Computed values

LiTaN2 (I-42d) by HSE → calculated smallest direct gap 3.496 eV
BeZnSTe (R3m) by GLLB-SC → calculated smallest direct gap 2.038 eV
germanium (P42/mnm) by r²SCAN → calculated smallest direct gap 1.197 eV
Fr6H2BrCl3 (Cm), (100)-plane biaxial strain: +1.5% by DFT-LDA → calculated smallest direct gap 2.342 eV
Rb3NbSe4 (I-43m) by HSE → calculated smallest direct gap 2.704 eV, hole mass (harmonic mean over directions) 1.244 m_e
AsOF (Pna21), +1% axial strain in the [001] direction by r2SCAN-L → calculated smallest direct gap 4.421 eV
Mg2STe (I-42d) by N12-SX → calculated smallest direct gap 3.596 eV
Cu2CdTiS2Se2 (Fmm2) by r2SCANh → calculated smallest direct gap 1.573 eV
Sr3CaN2Cl2 (R-3m) by HSE → calculated smallest direct gap 2.351 eV
Zr2SnS2Se4 (P3m1), +2.4% uniaxial strain along [11-20] by HISS → calculated smallest direct gap 1.881 eV
Sr2SSe (P4/mmm) by DD-RSH-CAM → calculated smallest direct gap 3.834 eV
Zn3SSe2 (P31m) by r2SCAN0 → calculated smallest direct gap 3.653 eV
MgAl2Se4 (I-42m) by HSE → calculated smallest direct gap 3.166 eV
Cd3Te2Cl2 (I213), same cell size and shape as Hg3Te2Cl2 by PBEsol+D3 → calculated smallest direct gap 1.841 eV
tetragonal perovskite strontium hafnate, (001)-plane biaxial strain: +2% by rMS-RPBEl → calculated smallest direct gap 4.200 eV [measured: SrHfO3 (Pnma): band gap = 6.1 eV (film, spectroscopic ellipsometry)]
AgTlTe (Pnma) by HSE → calculated smallest direct gap 1.248 eV
skippenite (Bi2Se2Te) (R-3m), +1.2% shear strain between [1-100] and [11-20] by TASK → calculated smallest direct gap 1.497 eV [measured: unstrained Bi2Se2Te (alloy, R-3m): band gap = 0.25 eV (ARPES at 10-80 K)]
Ba2NF (R-3m) by WC → calculated smallest direct gap 0.940 eV
CsYHgBr6 (P312), under 1 GPa pressure by HSE → calculated smallest direct gap 3.183 eV
KLiHgTe2 (I-4m2) by N12-SX → calculated smallest direct gap 1.360 eV
Ge3SnO8 (Pmmm) by AK13 → calculated smallest direct gap 2.111 eV
Pb2Sn2HgTe5 (Cm) by r2SCANh → calculated smallest direct gap 0.900 eV
InBNP (P3m1), under 5 GPa pressure by PBEsol0 → calculated smallest direct gap 1.504 eV
Ga2Al3Sb5 (Cm) by HSE → calculated smallest direct gap 1.572 eV